DFT results

Calculations on Mg2Ir3Sb (space group P-3m1, no. 164) with rev-vdW-DF2 (remark: doubtful: the average over energy may be far from the value at the Fermi level itself, and can even change the other way) yield a density of states within about 0.2 eV of the Fermi energy of 0.490 states/eV per atom. With r2SCAN, we obtain for TiV2Mn(100) surface (space group Immm, no. 71) (8.8 Å thick layer) (remark: doubtful) a density of states within about 0.2 eV of the Fermi energy of 0.889 states/eV per atom, a near-E_F spin polarization of 20.54 % and a maximum local spin moment of 4.098 μ_B. Calculations on V2O3 (vanadium sesquioxide) (space group R-3, no. 148) with PBEsol yield a density of states within about 0.2 eV of the Fermi energy of 0.685 states/eV per atom, a near-E_F spin polarization of 33.72 % and a maximum local spin moment of 1.327 μ_B. In experiments on V2O3 (C2/c), the ordered moment is 1.2 μB (for V, neutron diffraction). Calculations on a (10-11) film of Cr2Rh2C (about 9 Å thick (on the ordered crystal's own axes), with Mo for the outermost Cr) with HSE06 yield a density of states within about 0.2 eV of the Fermi energy of 0.674 states/eV per atom. With LDA, we obtain for a 2D slab of TiTe2 (titanium ditelluride) (space group R-3m, no. 166) (1-layer) a density of states within about 0.2 eV of the Fermi energy of 0.483 states/eV per atom. Calculations on Nb2Si(101) surface (space group I4/mcm, no. 140) (5.9 Å thick layer) with LDA yield a density of states within about 0.2 eV of the Fermi energy of 0.908 states/eV per atom. Calculations on the (110) surface of Au2Zn2Al (space group Cmc21) (12.5 Å film) with HSE12 yield a density of states within about 0.2 eV of the Fermi energy of 0.209 states/eV per atom. With r2SCAN, we obtain for the (100) surface of Y2ZrP3 (space group I4/mmm) (9.7 Å film) a density of states within about 0.2 eV of the Fermi energy of 0.253 states/eV per atom.